DFT results

Calculations on Sr10N4SeS3 in P1 (-1% (010) biaxial strain) with HSE03 yield a calculated E_gap of 1.45 eV.
Calculations on BaGe3O4 in P-62c with MACE-MPA-0 (machine-learned potential) yield a second-order elastic constant C44 of 24.87 GPa and a ν (Hill average) of 0.293.
Calculations on tungsten phosphide in P63/mmc with DFT-r2SCAN yield an average volume per atom of 17.6 A^3/atom. When WP (Pnma) is measured, the volume is 14.39 Å³/atom (diffraction).
With WC, we obtain for In2Al6P5As3 in P3m1 a calculated E_gap of 0.74 eV.
Calculations on Pb2BiTaO6 in P4/mmm (at 4 GPa) with MACE-MPA-0 (machine-learned potential) yield an average volume per atom of 15.1 A^3/atom.
Calculations on Sc2Te2ClBr in Cm with rVV10 (remark: doubtful) yield a m_e* of 1.49 m_0.
Calculations on Sr2Zn3Al in P-6m2 (-2% (11-20) biaxial strain) with DFT-PBEsol yield a density of states within about 0.2 eV of the Fermi energy of 0.667 states/eV per atom and a mean in-plane normal stress in the tension-positive convention of -1.663 GPa.
With GFN1-xTB (tight binding), we obtain for Nb7Ni in R-3m (+1% axial strain in the [11-20] direction) an average volume per atom of 18.7 A^3/atom.